Calculated properties

Calculations on the point defect Sn_i^{0} in scrutinyite-type stannic oxide (48-site supercell) with PBE0 yield a calculated max. energy gap near E_F of 1.927 eV and a calculated E_LUMO − E_HOMO of 0.000 eV. When SnO2 (Pbcn) is measured, the band gap is 3.74 eV (film, optical transmission).

With rev-vdW-DF2, we obtain for the (001) surface of Co (Fm-3m) (5.2 Å film) a magnetization M of 1.75 μB/atom.

With DFT-PBE, we obtain for IrRuNi2Cu4Al8 (No. 71) a density of states within about 0.4 eV of the Fermi energy of 0.367 states/eV per atom and a ΔH_mix relative to RuNiCu2Al4 (Cmmm) and IrNiCu2Al4 (Cmmm) of 0.182 meV/atom.

Calculations on a (11-20)-oriented surface of RhPt (No. 166) (8.3 Å thick film) with DFT-PBE yield a specific surface energy of 2.10 J/m2.

With DFT (LDA), we obtain for a two-dimensional crystal of HfZrSe2Te2 (No. 12) (1L nanosheet) (remark: doubtful: it includes the strain energy of another functional's geometry) a formation energy from the elements of -1.01 eV atom⁻¹.

With DFT-r2SCAN, we obtain for PdNiSi2 (No. 31) a density of states within about 0.2 eV of the Fermi energy of 0.234 states/eV per atom.

With DFT-HSE06, we obtain for ordered Cd0.5Zn0.5Br2 (No. 2) a calculated E_g of 4.09 eV.

Calculations on a (11-20)-oriented surface of Si3Ge2Sn (No. 156) (slab thickness 8.1 Å, H-passivated) with DFT-PBE yield an ionization energy of 4.57 eV.

Calculations on Ru3Os (Imm2) with PW91 (remark: doubtful: it includes the strain energy of another functional's geometry) yield an enthalpy of mixing ΔH_mix with respect to pure P63/mmc osmium and P63/mmc ruthenium of -5.639 meV/atom.

Calculations on double perovskite strontium magnesium tungstate (No. 87) with DFT-HSE06 yield a calculated max. energy gap near E_F of 4.488 eV and a calculated E_LUMO − E_HOMO of 4.488 eV. Experimentally, Sr2MgWO6 (I4/m) has an optical gap of 3.6 eV (onset of absorption, approximate).

With DFT-HSE06, we obtain for In2CS (No. 160) a calculated E_g^dir of 0.300 eV.

Calculations on the point defect Hf_Lu (site 2 of 3) in lanthanum lutetium oxide (LaLuO3) (No. 156) (11.1% Hf-doped) with optB88-vdW (remark: doubtful) yield a total magnetic moment per cell of 0.462 μ_B and a largest atomic spin magnetic moment of 0.086 μ_B.

With PBEsol+D3(BJ), we obtain for the (0001) surface of Si3As3N (P63/m) (9.6 Å film) an ionization energy of 5.15 eV.

With SevenNet-l3i5 (machine-learned potential), we obtain for ScCd3 (No. 194) a cell volume per atom of 21.8 Å^3/atom. Experimentally, it has a volume of 21.05 Å³/atom (diffraction).

Calculations on TaNbSi2C4 (No. 111) with r2SCAN+rVV10 yield a calculated E_g of 0.00 eV.

With RPBE, we obtain for the point defect P_S (next to 1 Cu and 3 Zn) in CuZnS2 (No. 156) (doped with 25% phosphorus and biaxially strained by +2% in the (0001) plane) a density of states within about 0.4 eV of the Fermi energy of 0.675 states/eV per atom.

With BLYP, we obtain for Si4Ge3C (Pm) a calculated E_g of 0.00 eV.

With PBE+D4, we obtain for the (100) surface of AgCuAl2 (Imm2) (8.7 Å film) (remark: doubtful: it includes the strain energy of another functional's geometry) a specific surface energy of 1.40 J/m2.

With DFT (LDA), we obtain for the point defect Mo_Ta (site 1 of 2) in Hf2Ta3NbC6 (No. 10) (1/6 substitution) a density of states within about 0.4 eV of the Fermi energy of 0.321 states/eV per atom.

Calculations on the point defect Nb_W in ordered W0.5Mo0.5O3 (No. 99) (1/4 substitution) with DFT-HSE06 yield a calculated max. energy gap near E_F of 0.889 eV, a calculated E_LUMO − E_HOMO of 0.000 eV, a total magnetic moment per cell of 1 μ_B and a largest atomic spin magnetic moment of 0.100 μ_B.

With DFT-PBEsol, we obtain for AlGaPAs (No. 26) a frequency of the highest optical mode at Γ in the computed cell of 429.6 1/cm and a ΔH_mix relative to Al2PAs (Pmc21) and Ga2PAs (Pmc21) of 5.603 meV/atom.

Calculations on Zn3GaAlN4 (No. 9) with HSE06@PBE yield a calculated E_g of 2.05 eV.

Calculations on LaYNb2O8 (C2) with LAK yield a calculated max. energy gap near E_F of 4.176 eV and a calculated E_LUMO − E_HOMO of 4.176 eV.

With DFT-PBEsol, we obtain for Ru (Fm-3m) a cell volume per atom of 13.4 Å^3/atom. As measured, Ru (P63/mmc) has a volume of 13.57 Å³/atom (diffraction).